{"formula": "Co3 Ga1 Hf3 In2 Ni3", "sg": "No. 44", "xc": "HSE06", "total magnetic moment per atom [μ_B/atom]": 0.50}
{"formula": "GeCrTe3", "sg": "R-3", "xc": "LDA", "total magnetic moment per atom [μ_B/atom]": 0.60, "lab value": "net moment = 0.6 μB/atom (roughly, at 2 K, by SQUID magnetometry, on a single crystal)"}
{"formula": "AgNi", "sg": "Pm-3m", "xc": "LDA", "total magnetic moment per atom [μ_B/atom]": 0.10}
{"formula": "Ga1 Ni1 Pt2", "sg": "No. 123", "case": "strained +4.5% in shear between [001] and [100]", "xc": "HSE06", "remark": "doubtful: the cells may be in different spin or electronic states, so their differences needn't come from the stated change", "total magnetic moment per atom [μ_B/atom]": 0.26}